Calculated properties

- (101) Tl2SeBr6 surface [I4/m, No. 87], thickness t = 17.7 Å: HSE06 calculated minimum direct band gap 2.811 eV
- HfZrS2Se2 [Cm, No. 8], atomically thin sheet, number of layers: 3: HSE06+D3 calculated minimum direct band gap 1.458 eV
- half-Heusler LiGaSi: HISS calculated minimum direct band gap 2.446 eV
- Tl4ZrSe4 [C2/m, No. 12], atomically thin sheet, number of layers: 1: rev-vdW-DF2 calculated minimum direct band gap 1.273 eV
- MgCdTe2 [R3m, No. 160]: mBEEF calculated minimum direct band gap 1.780 eV
- (010) KAuCdS2 surface [P2/c, No. 13], thickness t = 5.3 Å: HSE06 calculated minimum direct band gap 3.007 eV
- Rb2MgCl2Br2 [I4/mmm, No. 139]: r²SCAN calculated minimum direct band gap 5.197 eV
- Mg2Zn3SSe4 [R3m, No. 160]: EV93 calculated minimum direct band gap 2.264 eV
- (010) K2CuNbSe4 surface [Fddd, No. 70], thickness t = 10.0 Å: PBEsol calculated minimum direct band gap 1.172 eV
- In2Ga4As3Sb3 [P31m]: HISS+SOC calculated minimum direct band gap 0.333 eV
- (10-10) MgTiN2 surface [R-3m, No. 166], thickness t = 3.5 Å: HSE06 calculated minimum direct band gap 1.740 eV
- (11-20) CsSrBr3 surface [R3c, No. 161], thickness t = 4.2 Å: HSEsol calculated minimum direct band gap 5.062 eV
- ZrW2O8 [P-3m1, No. 164]: rVV10 calculated minimum direct band gap 3.499 eV; vs measured: ZrW2O8 (P213): band gap 4.0 eV
- (010) Cs2TlAs surface [P2_1/m, No. 11], thickness t = 9.9 Å: r²SCAN calculated minimum direct band gap 0.676 eV
- (100) Ba2HgSbBi surface [Cmc2_1, No. 36], thickness t = 4.9 Å: HSE06 calculated minimum direct band gap 1.379 eV
- SrCuSeF [P4/nmm]: GW (G₀W₀@PBEsol) calculated minimum direct band gap 2.106 eV; vs measured: SrCuSeF (P4/nmm): optical gap 2.8 eV (at an unstated temperature, by optical transmission, on a film)